Calculated properties

Al2 N6 W3 (Cm) was studied in r²SCAN, where its modulus of rigidity equals 173 GPa and its modulus of elasticity equals 427 GPa.
Within r2SCAN+U, the (010) surface of La16CuNi7O32 (P-1) (on: anion) is found to have a H adsorption energy at an anion site of -1.31 eV.
Within r2SCAN+rVV10, ReGaSi (Fdd2) is found to have an incompressibility of 230 GPa.
Within r²SCAN, Ir4Be3Zn2 (I4/mmm) is found to have a V/N of 12 Å^3/atom.
Ba4Nb2O9 (P321) was studied in MS2, where its V/N equals 17 Å^3/atom.
Within r²SCAN, Al1 Mn1 Si2 (P4/nmm) (spin-restricted) is found to have a mass density of 4.25 g/cc, a cohesive energy of 3.92 eV per atom and a density of states at the Fermi energy of 0.252 per eV per atom.
Na4Al3Ge3O12(NO2) (Cc) (no spin) was studied in r²SCAN, where its V/N equals 15 Å^3/atom.
Al1 As32 Cd7 Mg8 Mo1 Sn15 (P-4) was studied in r2SCAN+rVV10 (remark: the magnetic order is undecided), where its largest atomic magnetic moment equals 0.63 Bohr magnetons, its magnetic polarization J equals 0.01 T and its energy by which FM order is favored over the best competing order equals 1 meV per magnetic atom.
F on O's site in Tb2Ge2O7 (P41212) was studied in the study of a defect in HSE06 (with r2SCAN+rVV10's lattice and size correction) (remark: 4f levels left out), where its HSE06 defect acceptor level above the VBM equals 4.22 eV, its deepest defect level from the nearest band edge (HSE06) equals 1.62 eV and its HSE06 depth of the F donor level below the CBM equals 1.62 eV.
Within r²SCAN, Cs1 Dy1 Ge4 Ir4 (P4/mmm) (remark: 4f moments left out) is found to have a net magnetic moment μ of 0.0 Bohr magnetons per atom.
Within r²SCAN, F1 N1 Pa1 (R-3m) is found to have a mass density of 10.05 g/cc, a decomposition energy (negative if stable) of 7 meV atom⁻¹ and a cohesive energy of 6.82 eV per atom.
Within HSE06, PbNiO3 (R3c) is found to have a net magnetic moment μ of 0.0 Bohr magnetons per atom.
Ca1 In2 P2 (R-3m) was studied in HSE06+D3, where its calculated SOC-corrected band gap equals 1.23 eV and its decomposition energy (negative if stable) equals -49 meV atom⁻¹.
a (001)-oriented K1 Nb1 Te2 surface (Cm) was studied in r2SCAN+rVV10 (remark: may be polar), where its surface formation energy equals 0.5 J/m2.
Within r2SCAN+U, the (100) surface of BaSrNi4V4O16 (I-4c2) (remark: may be polar) is found to have a surface formation energy of 1.1 J/m2.
Within r²SCAN, Ag1 Ga1 S5 Zn3 (P1) is found to have a net magnetic moment μ of 0.0 Bohr magnetons per atom.
B1 Gd1 O3 (R-3c) was studied in r²SCAN, where its largest atomic magnetic moment equals 6.87 Bohr magnetons, its magnetic polarization J equals 0.00 T and its energy by which FM order is favored over the best competing order equals -1 meV per magnetic atom. Measurements on B1 Gd1 O3 (C2/c) find a saturation moment per atom of 1.32 μB (powder, 2 K, magnetisation saturated in 9 T).
Within r2SCAN+rVV10, a (001)-oriented O7 Sc4 Tl2 surface (C2/m) is found to have an ionization potential of 5.3 eV.
Within r²SCAN, NbS2I2 (C2/m) is found to have a mass density of 4.41 g/cc and a cohesive energy of 3.75 eV per atom.
The (211) surface of Ga3BAs4 (I-42m) was studied in r²SCAN, where its surface formation energy equals 0.9 J/m2.
Within r²SCAN, a (001)-oriented C1 Mo1 N1 Zr2 surface (P4/nmm) is found to have a DFT-r2SCAN adsorption energy of atomic hydrogen of -0.24 eV.
Within band alignment (HSE06, as a correction to r2SCAN+rVV10), the (51-1) surface of Ca3Mn2(CN2)5 (C2/m) (against: CdTe) is found to have a ΔEc relative to CdTe (HSE06, most stable surface) of 3.43 eV, a VBO for holes coming from CdTe (HSE06, most stable face) of -0.87 eV and a minimum band offset relative to CdTe (HSE06) of -0.87 eV.
a (01-18)-oriented Bi2 Ni1 Y2 surface (R3m) (spin-restricted) was studied in r2SCAN+rVV10, where its surface formation energy equals 1.0 J/m2.
Within r2SCAN+rVV10, Cs2 Mn1 Se2 (Pccm) is found to have a V/N of 42 Å^3/atom. In the lab, Cs2 Mn1 Se2 (Ibam) shows a volume of 36.33 Å³/atom (diffraction).
Within r²SCAN, the (10-11) surface of C40 TiSi2 (P6222) is found to have a r2SCAN molecular adsorption energy of H2 of -0.21 eV.
Within r²SCAN, a (100)-oriented Bi6 Ni1 Rh2 surface (P21/c) (spin-restricted) is found to have a surface formation energy of 0.6 J/m2.
Be2 Cu1 Ga1 Hg1 Te5 (C2221) was studied in r2SCAN+rVV10, where its heat of formation equals -0.3 eV per atom.
Within r²SCAN, Pt1 Ru2 Te1 Ti2 (I4/mmm) is found to have a mass density of 8.95 g/cc, a decomposition energy (negative if stable) of 200 meV atom⁻¹, a cohesive energy of 5.55 eV per atom and a density of states at the Fermi energy of 0.52 per eV per atom.
Within HSE06, Ga24 In7 O48 Sb1 (P1) is found to have a net magnetic moment μ of 0.0 Bohr magnetons per atom.
Ba2 Cu2 La2 O11 Ti2 (P4/mmm) was studied in r²SCAN, where its modulus of rigidity equals 82 GPa and its modulus of elasticity equals 208 GPa.
MgCdTe2 (P-4m2) was studied in r2SCAN+rVV10, where its net magnetic moment μ equals 0.0 Bohr magnetons per atom.
Na4Ag2MnCl8 (I4/mmm) was studied in r2SCAN+rVV10, where its calculated energy gap equals 2.4 eV.